Compound & Space group & Method & Remark & Result & measured \\
\hline
InTeCl (indium telluride chloride) & Pnma, no. 62 & HSE06+D3 & - & calculated smallest valence-to-conduction band separation at the same k-point 2.64 eV; D$_{calc}$ 4.89 g/cm³; decomposition energy ΔE$_d$ (compound minus competing phases) 20 meV/atom & - \\
Si$_3$H & P$\bar{3}$m1, no. 164 & an independent-particle absorption spectrum (r2SCAN+D3, shifted to HSE06's gap) & by direct transitions alone, 1.73 eV above the indirect gap & absorption onset (α = 1 μm⁻¹) 3.16 eV & - \\
BaPt$_3$P & P4mm, no. 99 & r2SCAN meta-GGA & - & total magnetic moment per atom 0.00 μB/atom & - \\
Li2Cu3Zn & P-3m1 & r2SCAN meta-GGA & - & heat of formation -0.03 eV per atom & - \\
Re$_3$SnAs$_6$ & R$\bar{3}$m, no. 166 & r2SCAN+rVV10 & - & total magnetic moment per atom 0.00 μB/atom & - \\
CaTl$_2$Sn & P4/mmm, no. 123 & r2SCAN meta-GGA & - & hyperbolic window width ΔE 0.00 eV; C*$_{ab}$ 1; lightness in CIE L*a*b* colour space 91; a* 0.00; CIE b* 1; lowest plasma energy E$_p$ over electric-field directions 7.11 eV & - \\
Zr6OsBi2 & P-62m & r2SCAN meta-GGA & - & total magnetic moment per atom 0.00 μB/atom & - \\
Ti$_6$C$_3$O$_4$ & C2/m, no. 12 & r2SCAN+rVV10, from the Fermi surface & - & average plasma frequency ω$_p$ 4.36 eV & - \\
6R-tantalum disulfide & - & r2SCAN, from the optical spectrum & - & intraband plasma frequency 3.54 eV & TaS2 (P63/mmc): plasma energy = 2.98 eV (single crystal, in the basal plane, in-plane reflectivity) \\
CaAl$_2$Te$_4$ & I$\bar{4}$, no. 82 & r2SCAN meta-GGA & - & mean atomic volume 34.6 A^3/atom & - \\
Rb$_3$TaO$_4$ & I$\bar{4}$2m, no. 121 & r2SCAN+rVV10 & - & calculated energy gap 3.94 eV & - \\
Bi$_2$B$_3$N$_3$Te$_4$ & P321, no. 150 & r2SCAN+D4 & - & heat of formation -0.73 eV per atom & - \\
Sr2ZnAs2 & Ibam & r2SCAN+rVV10 & - & heat of formation -1.16 eV per atom & - \\
tetragonal BiOCl & P4/nmm & optB86b-vdW & - & total magnetic moment per atom 0.00 μB/atom & - \\
NaMgBO$_3$ & C2/c, no. 15 & PBEsol, of the electrons alone, at long wavelengths & - & refractive index n 1.665; linear birefringence 0.079 & - \\
Re$_2$Pt & Cmcm, no. 63 & r2SCAN meta-GGA & - & total magnetic moment per atom 0.00 μB/atom & - \\
La$_2$HgH$_2$ & I4/mmm, no. 139 & r2SCAN meta-GGA & - & D$_{calc}$ 7.65 g/cm³; decomposition energy ΔE$_d$ (compound minus competing phases) -8 meV/atom; cohesive energy (E$_{coh}$) 3.28 eV per atom; DOS at E$_F$ 0.48 per eV per atom & - \\
MgPdSn & Pnma & r2SCAN meta-GGA & - & mean atomic volume 20.8 A^3/atom & - \\
CaYbF$_4$ & P4/nmm, no. 129 & r2SCAN meta-GGA & - & total magnetic moment per atom 0.00 μB/atom & - \\
KLiBe2F6 & C2/c & r2SCAN+rVV10 & - & D$_{calc}$ 2.73 g/cm³; decomposition energy ΔE$_d$ (compound minus competing phases) 7 meV/atom; cohesive energy (E$_{coh}$) 4.97 eV per atom & - \\
YPaOs$_2$Ge$_4$ & Immm, no. 71 & r2SCAN meta-GGA & the magnetic order is undecided & maximum atomic magnetic moment μ$_{max}$ 0.33 μ_B; saturation magnetization 0.00 T; absolute spin polarisation at the Fermi level 0.0 %; energy of the lowest non-ferromagnetic order relative to the ferromagnetic state -1.3 meV per magnetic atom & - \\
CrN (chromium nitride) & P6$_3$/mmc, no. 194 & r2SCAN meta-GGA & - & mean atomic volume 8.8 A^3/atom & CrN (Fm-3m): volume = 8.92 Å³/atom (diffraction) \\
LiBiSb$_2$ & P$\bar{3}$m1, no. 164 & r2SCAN meta-GGA & - & heat of formation -0.12 eV per atom & - \\
Li$_2$PbO$_3$ (lithium metaplumbate) & C2/c, no. 15 & r2SCAN meta-GGA & - & maximum eigenvalue of the hole effective-mass tensor 3.44 m_0; splitting between the top two valence bands at the VBM 0.16 eV; smallest vertical gap to the next band up among states near the conduction band edge 3.59 eV; minimum VB1–VB2 splitting over states near the VBM 0.02 eV; splitting between the spin-up and spin-down conduction band minima 0.00 eV; magnitude of the exchange splitting of the valence band edge 0.00 eV & - \\
HfZrO2Se2 & P4mm & r2SCAN meta-GGA & - & D$_{calc}$ 7.22 g/cm³; decomposition energy ΔE$_d$ (compound minus competing phases) 63 meV/atom; cohesive energy (E$_{coh}$) 6.42 eV per atom & - \\
Ba$_2$AcN$_2$Cl & Cm, no. 8 & HSE06 hybrid DFT & - & calculated smallest valence-to-conduction band separation at the same k-point 1.66 eV; calculated band gap with SOC 1.47 eV & - \\
LiBeF$_3$ (lithium trifluoroberyllate) & R$\bar{3}$, no. 148 & HSE06 hybrid DFT & - & calculated smallest valence-to-conduction band separation at the same k-point 10.06 eV & - \\
ZnIn$_4$Sb$_5$ & I$\bar{4}$, no. 82 & PBEsol, Reuss's bound at 300 K & - & bulk modulus in the Reuss approximation at room temperature calculated with the PBEsol functional 43 GPa & - \\
BaLaSi4 & I-4m2 & isotropic Eliashberg theory in PBEsol & - & superconducting transition temperature from isotropic Eliashberg theory 2.1 K & - \\
Pb$_3$CO$_5$ & Pnma, no. 62 & a learned potential, on a structure that the potential relaxed and DFT didn't & - & E$_f$ (MLIP energy and geometry, not DFT-relaxed) -1.330 eV per atom; energy relative to competing phases from a machine-learning potential, on a geometry optimized with the potential but not with DFT 7 meV/atom & - \\
potarite (PdHg) & P4/mmm & isotropic Eliashberg theory in r2SCAN & - & r2SCAN-based critical temperature within the isotropic Migdal–Eliashberg formalism 0.0 K & - \\
LiNiO2 & P21/c & r2SCAN+U & - & D$_{calc}$ 4.91 g/cm³; decomposition energy ΔE$_d$ (compound minus competing phases) 25 meV/atom & LiNiO2 (R-3m): density = 4.78 g/cm³ \\